Calculated properties

| Compound | Symmetry | System | Method | Remark | Volume [Å³/atom] | lab value |
|---|---|---|---|---|---|---|
| Al₄SSe₃ | P6̄m2 | - | PBE+D3(BJ) | - | 23.7 | - |
| Ti3MoN2 | Imm2 | +0.75% uniaxial strain along [010] | r2SCAN | - | 12.5 | - |
| Cr₂FH | P4̄m2 | - | PBE | not the ground state | 10.7 | - |
| CSnTi₂ MAX phase | P6₃/mmc | - | PET-OMat-S (machine-learned potential) | - | 15.1 | - |
| zinc blende aluminum monophosphide | - | - | r2SCAN | - | 20.6 | - |
| AlBi₂O₆Ru | P4/mmm | - | CHGNet 0.3.0 (machine-learned potential) | - | 11.9 | - |
| STe₂V₂ | P6̄m2 | (0001)-layered antiferromagnetic order | PBEsol | - | 21.3 | - |
| LiNbO3-type FeGaO₃ | R3c | - | PBEsol | not the ground state | 10.0 | - |
| MgO₂Zn | P3m1 | -1% isotropic strain within the (0001) plane | PET-OMat-S (machine-learned potential) | - | 12.2 | - |
| Sc | Im-3m | - | PBE | - | 24.8 | Sc (P63/mmc): volume = 24.97 Å³/atom (diffraction) |
| CoNiSiSn | P4mm | - | LDA | - | 13.2 | - |
| GeSi | P6̄m2 | - | GFN1-xTB (tight binding) | - | 23.0 | - |
| Ge₃Si₂Sn₃ | Pmm2 | uniaxial strain ε = +2% along [010] | PBEsol | - | 26.6 | - |
| CrNiSe₂ | P3̄m1 | pressurized to 5 GPa | PBE | - | 15.7 | - |
| moschelite (dimercury diiodide) | - | uniaxial strain ε = +0.75% along [100] | r2SCAN+D3(BJ) | - | 35.9 | unstrained HgI (I4/mmm): volume = 35.39 Å³/atom (diffraction) |
| As₂Pd₂Sr | I4/mmm | pressurized to 8 GPa | PBE | - | 18.9 | - |